DFT results

In5AlGa2Te8 (C2) by PBEsol => formation energy per atom -0.22 eV per atom
Al1 F6 Li1 Na2 (Fm-3m, No. 225) by PBE => Hill-averaged shear modulus G_H 33.51 GPa, Young's modulus (Voigt–Reuss–Hill average) 84.25 GPa, stiffness matrix element C11 94.07 GPa, stiffness matrix element C12 39.67 GPa, stiffness matrix element C44 38.53 GPa, maximum zone-centre vibrational frequency of the computational cell 589.6 cm^-1
ordered Si₀.₅Ge₀.₂₅Sn₀.₂₅ (P3m1, No. 156), Sn-site Sb, sublattice concentration 1/9 by rSCAN (remark: doubtful: it includes the strain energy of another functional's geometry) => substitution energy E_sub 0.49 eV
Al2 Co1 Cu1, slab model of the (110) surface, about 10 Å thick, with tin in place of the outermost aluminum by r2SCAN => work function φ 4.13 eV
Zn5CdSe3Te3 (P31m) by PET-MAD-S 1.6 (machine-learned potential) => Hill-averaged shear modulus G_H 22.88 GPa, Young's modulus (Voigt–Reuss–Hill average) 59.62 GPa, maximum zone-centre vibrational frequency of the computational cell 206.2 cm^-1, mixing energy relative to Cd₂SeTe and Zn₂SeTe in the P3m1 structure -8.431 meV/atom
rammelsbergite (nickel diarsenide), (100) slab, d_slab = 11.7 Å by PBE => surface energy 1.18 J/m^2
Ce2SiGe (Pmn21), (100) surface, 3.9 Å film by LDA => net magnetization 0.50 μ_B/atom
Zr₂InC MAX phase (P6₃/mmc, No. 194), C-site Cl, sublattice concentration 1/8 by LAK => mean density of states in a window of roughly ±0.4 eV centred on E_F 0.338 states/eV per atom
In2GaAsP2 (Cc) by PBE (remark: doubtful: it includes the strain energy of another functional's geometry) => formation energy per atom -0.27 eV per atom
stishovite (silicon(IV) oxide), (001) slab, d_slab = 4.0 Å by RPBE => CBM depth below vacuum 5.04 eV [measured: SiO2 (phase not stated): electron affinity = 0.9 eV]
Co1 Ni1 Si2 (Pmn2₁, No. 31), (100) slab, d_slab = 9.5 Å by PBE => surface energy 1.98 J/m^2
Al2 Ga1 N3 (Imm2, No. 44), (010) slab, d_slab = 14.1 Å by HSE06@PBE => calculated band gap 3.60 eV [measured: Al2 Ga1 N3 (alloy, P63mc): band gap = 4.87 eV (film, optical transmittance and reflectance)]
ordered AlP₀.₂As₀.₈ (Imm2, No. 44), (100) slab, d_slab = 8.0 Å by RPBE => calculated direct gap E_g,dir 1.325 eV
Ag1 Co1 Cu1 Rh1 (P1, No. 1) by PBEsol => mean density of states in a window of roughly ±0.4 eV centred on E_F 0.985 states/eV per atom, spin polarization near E_F -40.78 %, maximum site-projected spin moment 1.829 μB, mixing energy relative to Co₂AgCu and Rh₂AgCu in the Cm structure -7.707 meV/atom
SnGe2Te3 (Cm), neutral Te vacancy (site 3 of 3), 24-atom cell by LDA => calculated E_gap (HOMO-LUMO) 0.000 eV
Ge2SSe (Pmc21) by LDA => calculated band gap 0.46 eV [measured: Ge2SSe (alloy, Pnma): band gap = 1.38 eV (polarised absorption and photoreflectance)]
HgZnSeTe (R3m), (11-20) surface, 8.6 Å film by PBE+D3 => CBM depth below vacuum 4.30 eV
zirconium(III) nitride (ZrN), slab model of the (10-10) surface, about 8 Å thick, with arsenic in place of the outermost nitrogen by PBE => mean density of states in a window of roughly ±0.2 eV centred on E_F 0.470 states/eV per atom
MnZnS2 (Cm) by PBE0 => calculated maximum bandgap in the neighbourhood of the Fermi energy 3.759 eV, calculated E_gap (HOMO-LUMO) 3.759 eV, maximum site-projected spin moment 4.405 μB
lead metagermanate (PbGeO₃) (Cm, No. 8) by LDA (remark: doubtful: the gap is so narrow that the bands may be crossed or inverted) => calculated band gap 0.13 eV [measured: PbGeO3 (phase not stated): optical gap = 3.94 eV (powder, nanostructure, flower-like microstructures of nanorods 100-300 nm wide, optical absorption edge)]
TaW3S8 (Pmm2), neutral W vacancy (site 2 of 3), 24-atom cell by revPBE => mean density of states in a window of roughly ±0.4 eV centred on E_F 0.540 states/eV per atom
ordered W₀.₂₅Mo₀.₇₅N (P-3m1, No. 164), Mo-site Nb (site 2 of 2), sublattice concentration 1/12 by rev-vdW-DF2 (remark: doubtful: it includes the strain energy of another functional's geometry) => substitution energy E_sub -1.42 eV
Ge6 Ti9 W1 (Amm2, No. 38) by r2SCAN => mean density of states in a window of roughly ±0.4 eV centred on E_F 0.722 states/eV per atom
Al1 Ga5 N3 P3 (Cm, No. 8) by PBE => volume 15.8 Å^3/atom
B1 Be2 F2 K1 O3 (R32, No. 155), O-site P, sublattice concentration 1/12 by r²SCAN+D3(BJ) => calculated maximum bandgap in the neighbourhood of the Fermi energy 2.923 eV, calculated E_gap (HOMO-LUMO) 1.508 eV [measured: undoped B1 Be2 F2 K1 O3 (R32): optical gap = 8.45 eV (UV absorption edge)]
Hf2Ta3 (C2/m), (100) surface, 6.9 Å film by LDA => surface energy 2.12 J/m^2
ordered GeSe₀.₅Te₀.₅ (Cm, No. 8) by PBEsol => Debye temperature from elastic constants 270.6 K
ordered Hf₀.₅Ti₀.₅VO₄ (Pm, No. 6) by HSEsol => maximum site-projected spin moment 1.052 μB
ordered Sn₀.₂₅Ge₀.₂₅Si₀.₅O₂ (Pm, No. 6) by WC => calculated band gap 2.28 eV
Al2 Cu1 (C2/m, No. 12), (001) slab, d_slab = 13.5 Å by PBE => average nearest-neighbor distance 2.620 Å, height difference between the highest and lowest nuclei in the film 11.41 Å, shortest interatomic distance 2.579 Å
tolbachite (CuCl2) (C2/m), sheet, 4 layers by LDA+U => net magnetization 0.33 μ_B/atom
Zr4Al2CO (P-3m1), neutral C vacancy, 32-atom cell, from the pure elements by PBEsol => E_f 2.97 eV